Computed values

| crystal | space group | case | measured | method | remark | result |
|---|---|---|---|---|---|---|
| tetragonal BaO<sub>2</sub> | I4/mmm, no. 139 | +3.6% shear strain between [001] and [100] | - | PBEsol+D3(BJ) | - | directional harmonic mean hole mass ⟨1/m<sub>h</sub>*⟩⁻¹ 3.128 m_e |
| rhombohedral Al<sub>2</sub>NP | R3m, no. 160 | +1.5% biaxial strain in the (0001) plane, other dimensions held | - | revPBE | - | E(ε) − E(0) 5.142 meV per atom; mean biaxial stress (tension positive) 3.406 GPa |
| rhombohedral ScAlO<sub>3</sub> | R3c, no. 161 | - | - | PW91 | - | effective mass of electrons 3.36 m_e |
| monoclinic In<sub>4</sub>Se<sub>3</sub>S | Cm, no. 8 | +1.5% biaxial strain in the (100) plane | - | PBE+D3(BJ) | doubtful: the gap is so narrow that the bands may be crossed or inverted | calculated minimum direct band gap 0.107 eV |
| monoclinic Ag<sub>2</sub>BiPS<sub>4</sub> | C2/m, no. 12 | - | - | DFT (PBEsol) | - | formation energy per atom -0.09 eV per atom |
| orthorhombic LaGaO<sub>3</sub> | Imma, no. 74 | - | LaGaO3 (Pnma): volume 11.74 Å³/atom (diffraction) | PET-MAD-S 1.6 (machine-learned potential) | - | volume per atom 11.8 Å³/atom |
| rhombohedral LuAl<sub>3</sub>O<sub>6</sub> | R3, no. 146 | +1.6% uniaxial strain along [1-100], other dimensions held | - | HSEsol | - | calculated energy gap 6.42 eV |
| rhombohedral Zr<sub>4</sub>VC<sub>5</sub> | R-3m, no. 166 | - | - | DFT (PBE) | - | calculated energy gap 0.00 eV |
| Nb4S7Se | Cm | - | - | PBE+D3(BJ) | - | calculated energy gap 0.00 eV |
| tetragonal Ag<sub>3</sub>Au<sub>5</sub> | I4/mmm, no. 139 | +2% biaxial strain in the (110) plane | - | DFT (PBE) | - | E(ε) − E(0) 3.495 meV per atom; mean biaxial stress (tension positive) 1.400 GPa |
| trigonal Pb<sub>2</sub>CdI<sub>6</sub> | P3m1, no. 156 | - | - | PBEsol+D3 | - | volume per atom 36.4 Å³/atom |
| rhombohedral Ge<sub>3</sub>Si | R3m, no. 160 | -2% biaxial strain in the (10-10) plane | - | DFT (PBE) | - | volume per atom 22.3 Å³/atom |